We ran r2SCAN on Ga16 O23 in R-3m, no. 166 and found that its calculated bandgap energy is 0.99 eV. We ran r2SCAN on Cu1 La3 S7 Sn1 in P63, no. 173 and found that its optical dielectric constant calculated with r2SCAN is 6.79. When Ir1 Mn1 Rh1 in P4/mmm, no. 123 is calculated with r2SCAN, the largest atom-resolved magnetic moment is 3.59 μB, the J_s is 0.00 T, the magnitude of the spin polarisation P at the Fermi energy is 0.0 % and the energy gain of the FM state over the most stable alternative spin configuration is -342 meV per magnetic atom. When Rb3AgO in Pm-3m is calculated with r2SCAN, the mean atomic volume is 34.8 Å^3/atom. We ran r2SCAN on Be4 N4 Si1 in P3m1, no. 156 and found that its net magnetization is 0.00 μB per atom. When Fe3 Sc1 Si1 Ti1 in P63mc, no. 186 is calculated with r2SCAN, the net magnetization is 0.69 μB per atom. Measurements on LiAsO3 (R-3) find a volume of 9.48 Å³/atom (diffraction). When ilmenite-type LiAsO3 in R-3 is calculated with HSE06, the mean atomic volume is 9.5 Å^3/atom. When NaFe2O3 in P21 is calculated with r²SCAN+U, the calculated density is 4.79 g/cm^3.